Q: What does DFT (PBEsol) give for hexagonal MgS [P6_3mc] (ε_biax = -2% in the (0001) plane) (remark: without LO-TO splitting)?
A: The highest phonon wavenumber at q = 0 (without LO–TO splitting) is 428 1/cm.
When unstrained MgS (Fm-3m) is measured, the highest zone-centre phonon is 240 cm⁻¹ (infrared spectroscopy).

Task: estimate the DFT (PBE) result for NiPtAu2 [P-6m2].
Answer: net magnetization 0.08 μ_B/atom

Task: estimate the PBE+U result for monoclinic NbVCa2O6 [P2_1/m].
Answer: maximum spin magnetic moment on a single atom 1.820 Bohr magnetons

Q: What does DFT (r2SCAN) give for gamma-Ni (ferromagnetic (111) sheets with alternating magnetization) (remark: doubtful)?
A: The DOS within ~0.4 eV of E_F is 1.558 states/eV per atom.